Calculated properties

## Ca$_{5}$S$_{4}$Se [C2/m, No. 12], +2.25% shear strain between [001] and [010]
DFT-HSE06 results
mean distance to the nearest neighbour: 2.833 Å
shortest distance from Se to its first shell of neighbours: 2.900 Å
longest distance from Se to its first shell of neighbours: 2.951 Å

## MoW$_{3}$S$_{8}$ [Imm2, No. 44], at 8 GPa
rev-vdW-DF2 results
volume: 16.2 Å³/atom

## WSb$_{2}$ [I4/mcm, No. 140]
DFT-r2SCAN results
density of states within about 0.2 eV of the Fermi level: 0.623 states/eV per atom
energy relative to the Pnnm structure: -24.41 meV/atom

## C$_{10}$H$_{6}$As$_{4}$O$_{4}$ [Fmmm, No. 69]
r2SCAN+D3(BJ) results
formation energy: -0.12 eV/atom

## C$_{2}$P$_{2}$O$_{6}$S$_{2}$ [C2/c, No. 15], at 6 GPa
r2SCAN+D3(BJ) results
remark: doubtful: two programs disagree under rVV10
electron effective mass: 1.14 m_e

## C6H4ClNO2 [P-1], at 1.5 GPa
DFT (LDA) results
hole mass (harmonic mean over directions): 1.976 m_e

## PtNbTa [P4/nmm, No. 129]
SevenNet-l3i5 (machine-learned potential) results
volume: 17.5 Å³/atom

## AlPt$_{7}$Ge$_{2}$ [I4/mmm, No. 139]
BEEF-vdW results
density of states within about 0.2 eV of the Fermi level: 0.429 states/eV per atom

## CaAs [F-43m]
DFT-PBEsol results
volume: 36.6 Å³/atom
experiment: CaAs (P-62m): volume = 26.39 Å³/atom (diffraction)

## V$_{3}$MoO$_{8}$ [P2/m, No. 10]
PET-OMat-S (machine-learned potential) results
remark: doubtful: it relaxed to a cell whose proportions differ from the given one's by over 8%
bulk modulus: 212 GPa

## AlAuNb [P6$_{3}$/mmc, No. 194]
DFT-PBEsol results
lowest optical phonon at the zone centre (negative if imaginary): 70.27 cm⁻¹

## C4H20Cl6Ir2O6 [P-1], +1.5% uniaxial strain along [100]
HSE06+D3 results
volume: 11.2 Å³/atom

## As$_{4}$SnS$_{8}$ [F$\bar{4}$3m, No. 216], at 4.5 GPa
DFT-HSE06 results
computed smallest direct gap: 2.029 eV
median energy of the optical transitions: 4.412 eV

## NiSn$_{2}$SrF$_{8}$ [P2/m, No. 10]
DFT-r2SCAN results
electron effective mass: 0.90 m_e

## SnPb$_{2}$S$_{3}$ [Pmmn, No. 59], +1% biaxial strain in the (001) plane
rMS-RPBEl results
volume: 27.8 Å³/atom

## Mo$_{5}$Hf [Cmmm, No. 65]
DFT-PBEsol results
volume: 16.0 Å³/atom